First-principles data

compound	space group	theory	result	observed
NaMgSb	No. 216	DFT-HSE06	computed least direct gap 1.78 eV	-
YSbTe	I4/mmm	DFT-PBEsol	phonon-limited resistivity at 300 K along the best direction 17.07 μΩ cm; ratio of the highest to the lowest resistivity by direction 9.59; phonon-limited resistivity at 77 K by Ziman's formula 4.61 μΩ cm; rise of the phonon-limited resistivity with temperature at 300 K 0.35 % per K; Drude lifetime of the electrons at 300 K 12.9 fs; plasma energy in PBEsol 3.94 eV	-
Sn3Ir2Te3	No. 148	r2SCAN+rVV10	formation energy -0.41 eV per atom	-
chalcopyrite ZnGeAs2	I-42d	r2SCAN, of the electrons alone, at long wavelengths	birefringence 0.072; refractive index 3.650	refractive index 3.5 (experimental value quoted from a compilation)
LiCd2Cl5	P3m1	r2SCAN+D4	formation energy -1.57 eV per atom	-
CaPb2Po3	No. 164	r2SCAN+rVV10	computed least direct gap 0.89 eV	-
KScMo2O8	No. 164	DFT-r2SCAN	static dielectric constant 8.3	-
PdGa2	Fm-3m	DFT-r2SCAN	share of sunlight that a flat surface absorbs 22 %; plasmonic quality −ε1/ε2 at 800 nm 2.90; reflectance at 800 nm 89 %; transmittance of daylight through a film 10 nm thick 41 %	-